MnFe2Ni (P-6m2) by PBEsol (remark: doubtful) -> cell length a 2.444 angstrom, unit cell dimension c 7.849 angstrom, density ρ 9.219 g/cm³, average nearest-neighbor distance 2.392 angstrom, shortest interatomic distance 2.375 angstrom
CsCl-type RuSi, substitutional Nb impurity at the Si site (Nb_Si), 1 out of 16 by r2SCAN -> cell length a 2.932 angstrom, average distance from the impurity site to the 8 nearest atoms 2.591 angstrom, relative change in mean atomic volume 1.920 %
ZnTiN2 (Pna21) by r2SCAN -> cell length a 5.653 angstrom, length of lattice vector b 6.525 angstrom, unit cell dimension c 5.188 angstrom
Co3Ni4 (I4/mmm), Zn substituting for Co (next to 4 Co and 8 Ni), 16.7% Zn by r2SCAN -> cell length a 2.487 angstrom, unit cell dimension c 24.37 angstrom, average distance from the impurity site to the 12 nearest atoms 2.495 angstrom, relative change in mean atomic volume 1.587 %
pyrite-type PbO2 (Pa-3), Bi substituting for Pb, 1 in 16 by r2SCAN -> cell length a 5.374 angstrom, average distance from the impurity site to the 6 nearest atoms 2.143 angstrom, relative change in mean atomic volume 0.410 %
Zr2PdAu3 (P4mm), substitutional Cd impurity at the Pd site (Cd_Pd), 1 out of 4 by r2SCAN -> cell length a 3.569 angstrom, unit cell dimension c 8.742 angstrom, average distance from the impurity site to the 10 nearest atoms 2.934 angstrom, relative change in mean atomic volume 1.296 %
CuMnZrS4 (Imma), substitutional As impurity at the S site (As_S) (next to 1 Cu, 1 Mn and 2 Zr), 1 out of 16 by r2SCAN -> cell length a 7.316 angstrom, length of lattice vector b 7.311 angstrom, unit cell dimension c 10.10 angstrom, average distance from the impurity site to the 4 nearest atoms 2.551 angstrom, relative change in mean atomic volume 0.400 %
D022 VAl3, substitutional Re impurity at the vanadium site (Re_V), 1 out of 9 by r2SCAN -> cell length a 3.750 angstrom, unit cell dimension c 8.209 angstrom, average distance from the impurity site to the 12 nearest atoms 2.752 angstrom, relative change in mean atomic volume -0.092 %
Zn3Ta2O8 (C2/c), substitutional Cr impurity at the Ta site (Cr_Ta), 1 out of 4 by r2SCAN -> cell length a 8.813 angstrom, length of lattice vector b 8.250 angstrom, unit cell dimension c 9.440 angstrom, average distance from the impurity site to the 6 nearest atoms 1.890 angstrom, relative change in mean atomic volume -2.590 %
Ag2ClBr (I-42d), substitutional S impurity at the Cl site (S_Cl), 1 out of 8 by r2SCAN -> cell length a 5.898 angstrom, unit cell dimension c 12.86 angstrom, average distance from the impurity site to the 4 nearest atoms 2.383 angstrom, relative change in mean atomic volume -1.935 %
BeAg2SnS4 (I-4), substitutional In impurity at the Sn site (In_Sn), 1 out of 4 by r2SCAN -> cell length a 5.721 angstrom, unit cell dimension c 10.35 angstrom, average distance from the impurity site to the 4 nearest atoms 2.464 angstrom, relative change in mean atomic volume -0.144 %
VCrPt6 (P4/mmm), Au substituting for Pt (next to 8 Pt and 4 V), 1 in 24 by PBEsol -> cell length a 3.873 angstrom, unit cell dimension c 7.744 angstrom, average distance from the impurity site to the 12 nearest atoms 2.748 angstrom, relative change in mean atomic volume 0.464 %
FePt2Ni (P4/mmm), substitutional Ir impurity at the Ni site (Ir_Ni), 1 out of 8 by r2SCAN -> cell length a 3.851 angstrom, unit cell dimension c 3.683 angstrom, average distance from the impurity site to the 12 nearest atoms 2.709 angstrom, relative change in mean atomic volume 0.949 %
CdZn7S7Se (P3m1), substitutional P impurity at the Se site (P_Se), 1 out of 4 by r2SCAN -> cell length a 3.848 angstrom, unit cell dimension c 25.55 angstrom, average distance from the impurity site to the 4 nearest atoms 2.433 angstrom, relative change in mean atomic volume -0.485 %
CuAlTe2 (I-42d), Zn substituting for Cu, 1 in 8 by r2SCAN -> cell length a 6.090 angstrom, unit cell dimension c 11.98 angstrom, average distance from the impurity site to the 4 nearest atoms 2.657 angstrom, relative change in mean atomic volume 1.374 %
Ge3P4 (P-43m), substitutional In impurity at the Ge site (In_Ge), 1 out of 24 by r2SCAN -> cell length a 5.243 angstrom, average distance from the impurity site to the 4 nearest atoms 2.532 angstrom, relative change in mean atomic volume 0.911 %
c-Hf3N4, substitutional Lu impurity at the Hf site (Lu_Hf), 1 out of 24 by r2SCAN -> cell length a 6.716 angstrom, average distance from the impurity site to the 8 nearest atoms 2.386 angstrom, relative change in mean atomic volume 0.417 %
HfTaGe (I4/mmm), substitutional Zn impurity at the Ge site (Zn_Ge), 1 out of 10 by r2SCAN -> cell length a 3.851 angstrom, unit cell dimension c 14.74 angstrom, average distance from the impurity site to the 9 nearest atoms 2.783 angstrom, relative change in mean atomic volume 0.033 %
GaAl5P6 (P31m), substitutional Si impurity at the P site (Si_P) (site 2 of 3), 1 out of 18 by r2SCAN -> cell length a 6.691 angstrom, unit cell dimension c 6.397 angstrom, average distance from the impurity site to the 4 nearest atoms 2.422 angstrom, relative change in mean atomic volume 0.733 %
monoclinic KO3Cl (P21/m) by PBEsol -> cell length a 4.626 angstrom, length of lattice vector b 5.597 angstrom, unit cell dimension c 7.047 angstrom, density ρ 2.360 g/cm³, average nearest-neighbor distance 1.757 angstrom, β (conventional cell) 109.0 ° [lab value: a = 4.657, b = 5.591, c = 7.099 Å (single crystal, single-crystal X-ray diffraction, on the paper's own axes), density = 2.3 g/cm³ (298 K)]
TaCoSi (F-43m), substitutional vanadium impurity at the Ta site, 1 out of 8 by r2SCAN -> cell length a 5.569 angstrom, average distance from the impurity site to the 4 nearest atoms 2.361 angstrom, relative change in mean atomic volume -1.249 %
rhombohedral perovskite BiAlO3, substitutional P impurity at the Al site (P_Al), 12.5% P substitution by r2SCAN -> cell length a 5.433 angstrom, unit cell dimension c 13.63 angstrom, average distance from the impurity site to the 6 nearest atoms 2.099 angstrom, relative change in mean atomic volume 4.382 %
TiS3 (P21/m), substitutional Ir impurity at the S site (Ir_S) (site 2 of 3), 1 out of 24 by r2SCAN+D3(BJ) -> cell length a 4.896 angstrom, length of lattice vector b 3.397 angstrom, unit cell dimension c 8.684 angstrom, mean dopant–nearest-neighbour distance 2.230 angstrom, relative change in mean atomic volume -2.160 %
Sc2Pd2Sn (P4/mbm), substitutional Sb impurity at the Sn site (Sb_Sn), 1 out of 6 by r2SCAN -> cell length a 7.473 angstrom, unit cell dimension c 3.400 angstrom, average distance from the impurity site to the 14 nearest atoms 3.197 angstrom, relative change in mean atomic volume 0.047 %
Pd2AgSn4 (R-3m), substitutional Sb impurity at the Sn site (Sb_Sn) (10-fold site), 1 out of 16 by r2SCAN -> cell length a 4.398 angstrom, unit cell dimension c 27.79 angstrom, average distance from the impurity site to the 10 nearest atoms 3.057 angstrom, relative change in mean atomic volume 0.424 %
Ge11C (C2) by r2SCAN -> cell length a 8.160 angstrom, length of lattice vector b 8.083 angstrom, unit cell dimension c 7.002 angstrom, density ρ 5.840 g/cm³, average nearest-neighbor distance 2.292 angstrom, β (conventional cell) 93.16 °
Ti4C3Bi (R-3m) by r2SCAN -> cell length a 3.175 angstrom, unit cell dimension c 35.99 angstrom, density ρ 6.923 g/cm³, average nearest-neighbor distance 2.237 angstrom, shortest interatomic distance 2.069 angstrom
Pb3O4 (Pbam) by r2SCAN -> cell length a 6.953 angstrom, length of lattice vector b 9.948 angstrom, unit cell dimension c 3.449 angstrom
MgCdZn2Se4 (I-42m), substitutional Br impurity at the Se site (Br_Se), 1 out of 16 by r2SCAN -> cell length a 5.876 angstrom, unit cell dimension c 11.86 angstrom, average distance from the impurity site to the 4 nearest atoms 2.776 angstrom, relative change in mean atomic volume 2.222 %
In5GaTe4Se2 (P3m1), substitutional Si impurity at the In site (Si_In) (site 4 of 5), 1 out of 15 by r2SCAN -> cell length a 4.268 angstrom, unit cell dimension c 21.05 angstrom, average distance from the impurity site to the 6 nearest atoms 2.955 angstrom, relative change in mean atomic volume -0.718 %
Chevrel-phase Mo6BiSe8, substitutional S impurity at the Se site (S_Se) (4-fold site), 1 out of 16 by r2SCAN (remark: doubtful: the cells may differ in a second way, such as a distortion that only some of them made, so their differences needn't come from the stated change) -> cell length a 9.648 angstrom, unit cell dimension c 11.81 angstrom, average distance from the impurity site to the 4 nearest atoms 2.500 angstrom, relative change in mean atomic volume 0.560 %
BeAs2 (C2/c), substitutional Pb impurity at the As site (Pb_As) (site 2 of 5), 1 out of 16 by r2SCAN -> cell length a 10.72 angstrom, length of lattice vector b 10.81 angstrom, unit cell dimension c 8.495 angstrom, average distance from the impurity site to the 4 nearest atoms 2.599 angstrom, relative change in mean atomic volume 2.845 %